triclinic SnSiGeO6 in P1, neutral vacant O site (site 5 of 6), supercell size: 27 atoms, reference: pure elements
functional: PBE+D3(BJ)
remark: doubtful: it includes the strain energy of another functional's geometry
ΔEf: 2.58 eV

luzonite-type Ga3InP4 in P-43m
functional: SCAN
formation energy from the elements: -0.40 eV/atom

(11-20)-oriented trigonal MoSnSrO6 surface in P312, 5.3 Å slab
functional: HSE06@PBE
calculated lowest direct band-gap energy E_dir: 3.471 eV

GaAl5As2P4 in Cm, Te substituting for P (site 2 of 4), 1 in 12
functional: DFT-PBE
unit cell dimension a: 13.49 Å
cell length b: 3.671 Å
lattice parameter c: 8.828 Å
mean distance between the dopant and its 6 nearest neighbours: 2.830 Å
volume change per atom: 2.465 %

EuAl2Si2 in P-3m1
functional: PET-OMat-S (machine-learned potential)
formation energy from the elements: -0.36 eV/atom

(11-20)-oriented hexagonal VSc2 surface in P-6m2, 7.0 Å slab
functional: PET-OMat-S (machine-learned potential)
E_surf: 1.26 J/m²

HfSeTe, Te-site Cl in a sheet, x_Cl = 8.33%
functional: DFT-PBEsol
remark: doubtful
electronic density of states near the Fermi level (within about 0.4 eV): 0.216 states/eV per atom

Sr2HfZrO6 in P21/c, (001) surface, 11.7 Å film
functional: DFT-PBE
E_surf: 1.16 J/m²

(100)-oriented orthorhombic Cu2Ni surface in Immm, 3.7 Å slab
functional: DFT-PBE
remark: doubtful: it includes the strain energy of another functional's geometry
E_surf: 1.83 J/m²

(110)-oriented D03 GaFe3 surface, 6.0 Å slab
functional: DFT-PBEsol
E_surf: 2.27 J/m²

(110)-oriented cubic Pd2LiSb surface in Fm-3m, 9.0 Å slab
functional: DFT-PBE
work function: 4.15 eV

orthorhombic NiCo2Fe3 in Cmmm
functional: MACE-MPA-0 (machine-learned potential)
remark: doubtful: it relaxed to a cell whose proportions differ from the given one's by over 8%; without LO-TO splitting
highest optical phonon frequency at Γ: 249 cm-1

trigonal MoHfS3Te in P3m1, neutral vacant S site (site 3 of 3), supercell size: 24 atoms, reference: pure elements
functional: PET-OMat-S (machine-learned potential)
remark: doubtful: it includes the strain energy of another functional's geometry
ΔEf: 3.20 eV

orthorhombic ZrO2 in Ccce, neutral vacant Zr site, (110) biaxial strain ε = +2%, 24-atom cell, Zr-rich limit
functional: DFT (LDA)
ΔEf: 17.16 eV

Pt2Mo-type VNi2 in Immm
functional: DFT-r2SCAN
electronic density of states near the Fermi level (within about 0.2 eV): 0.813 states/eV per atom
average Fermi velocity: 3.653 10⁵ m/s

InSb-I
functional: DFT-r2SCAN
cell volume per atom: 35.3 Å³/atom
lab value: volume = 34.12 Å³/atom (diffraction)

BiSbSe2Te, neutral vacant Sb site in a sheet, 20-site supercell
functional: DFT-PBE
remark: doubtful
work function: 5.52 eV

rhombohedral NiCoSi4 in R-3m
functional: WC
electronic density of states near the Fermi level (within about 0.4 eV): 0.192 states/eV per atom

Hf4TaC5 in I4/m, neutral Ta-on-Hf antisite, 30-atom cell, from the pure elements
functional: MACE-MPA-0 (machine-learned potential)
ΔEf: 0.60 eV

(11-20)-oriented alpha-Ti surface in P63/mmc, 5.9 Å slab
functional: DFT-PBE
remark: doubtful
electronic density of states near the Fermi level (within about 0.2 eV): 1.248 states/eV per atom

InGa2Sn3 in I-4m2
functional: DFT (LDA)
cell volume per atom: 23.3 Å³/atom

trigonal Ga2In2Se3Te in P3m1, neutral In antisite on the Te site, supercell size: 32 atoms, reference: pure elements
functional: optB86b-vdW
remark: doubtful: it includes the strain energy of another functional's geometry
ΔEf: 1.30 eV

ScGe2SbS5 in P3m1, sheet, 2 layers
functional: rVV10
remark: doubtful
electron affinity χ: 6.69 eV

orthorhombic TaTiSi4 in Amm2, neutral vacant Ti site, 30-site supercell
functional: r2SCAN+SOC
electronic density of states near the Fermi level (within about 0.4 eV): 0.308 states/eV per atom

(11-20)-oriented trigonal Zn2SSe surface in P3m1, 5.8 Å slab
functional: DFT-PBEsol
E_surf: 0.44 J/m²

1T-NbS2, isolated sheet, 3-layer-thick film
functional: LDA (VWN)
electronic density of states near the Fermi level (within about 0.2 eV): 0.570 states/eV per atom

halite (NaCl), (110)-oriented surface, 8.1 Å slab
functional: DFT-PBE
calculated bandgap: 4.32 eV
lab value: bulk NaCl (Fm-3m): band gap = 8.9 eV

monoclinic Ge2SiN4 in P21/m
functional: DFT-PBE
calculated lowest direct band-gap energy E_dir: 3.079 eV

hexagonal WS2 in P63/mmc, isolated sheet, 3-layer-thick film
functional: PBE0@PBE
ionization potential: 5.71 eV
lab value: WS2 (R3m): ionisation energy = 5.74 eV (film, 1 layer)

CaCd2C3N6 in C2/m, (010) surface, 10.7 Å film
functional: DFT (LDA)
electron affinity χ: 3.06 eV

Laves phase Bi2Cs, Bi-site Sb, substitution level 1/16
functional: DFT-r2SCAN
remark: doubtful
electronic density of states near the Fermi level (within about 0.4 eV): 0.336 states/eV per atom

cubic Rh3Hf in Pm-3m, Hf-site Zr, substitution level 1/8
functional: DFT-PBEsol
remark: doubtful: it includes the strain energy of another functional's geometry
substitution energy E_sub: 0.20 eV